DFT (r2SCAN) run on Hg3Bi3Te5Se (space group Cm, no. 8) (remark: doubtful: the cells may differ in a second way, such as a distortion that only some of them made, so their differences needn't come from the stated change) finished: bulk modulus B = 32 GPa
r2SCAN+D3(BJ) run on C5H3At2N (space group Fmm2, no. 42), with the lattice vectors of C5H3I2N finished: bulk modulus B = 15 GPa
hybrid DFT (HSE06) run on KNbS2 (space group P-6m2, no. 187) finished: bulk modulus B = 78 GPa
hybrid DFT (HSE06) run on Ta4Nb2C3 (space group P3m1, no. 156) finished: bulk modulus B = 270 GPa
SevenNet-l3i5 (machine-learned potential) run on Sc2MnCuAl4 (space group Amm2) finished: bulk modulus B = 92 GPa
DFT (r2SCAN) run on hexagonal cadmium telluride finished: bulk modulus B = 40 GPa [measured: CdTe (F-43m): bulk modulus = 42.4 GPa]
PET-OMat-S (machine-learned potential) run on K2Pt4SeS5 (space group Cm, no. 8) finished: bulk modulus B = 32 GPa
MACE-MPA-0 (machine-learned potential) run on Lu3Ru2Pt (space group P4/mmm, no. 123) finished: bulk modulus B = 124 GPa
MACE-MPA-0 (machine-learned potential) run on ScCdIn2 (space group P4/mmm) finished: bulk modulus B = 58 GPa
DFT (r2SCAN) run on WCo2Zn (space group P4/mmm) finished: bulk modulus B = 232 GPa
hybrid DFT (HSE06) run on Ti4PbSiN2 (space group P2/m, no. 10) finished: bulk modulus B = 167 GPa
PET-MAD-S 1.6 (machine-learned potential) run on BiPTe (space group Pnma, no. 62) finished: bulk modulus B = 25 GPa
MACE-MPA-0 (machine-learned potential) run on TaV2C (space group Cmcm) finished: bulk modulus B = 219 GPa
DFT (PBEsol) run on Nb7Mn (space group I4/mmm, no. 139) finished: bulk modulus B = 192 GPa
PET-OMat-S (machine-learned potential) run on PdNi2Al (space group P4/mmm) finished: bulk modulus B = 179 GPa
DFT (r2SCAN) run on Al (space group Fm-3m) finished: bulk modulus B = 93 GPa [measured: bulk modulus = 76 GPa (fcc)]
GFN1-xTB (tight binding) run on SnSi5 (space group P2/c, no. 13) finished: bulk modulus B = 84 GPa
MACE-MPA-0 (machine-learned potential) run on Ba2AuO2I (space group R-3m, no. 166) finished: bulk modulus B = 39 GPa
PET-OMat-S (machine-learned potential) run on CsTl2TaSe4 (space group I-42m, no. 121) finished: bulk modulus B = 16 GPa
MACE-MPA-0 (machine-learned potential) run on HfZrCuNiSn4 (space group Pmm2, no. 25) finished: bulk modulus B = 104 GPa
hybrid DFT (HSE06) run on Rh5RuAl6 (space group Cmmm, no. 65) finished: bulk modulus B = 221 GPa
vdW-DF-cx run on AgSnSb (space group F-43m, no. 216) finished: bulk modulus B = 60 GPa
hybrid DFT (HSE06) run on Ti4NbN4 (space group I4/m, no. 87) finished: bulk modulus B = 279 GPa
PET-OMAD-S (machine-learned potential) run on HfV2N (space group P4/nmm) finished: bulk modulus B = 208 GPa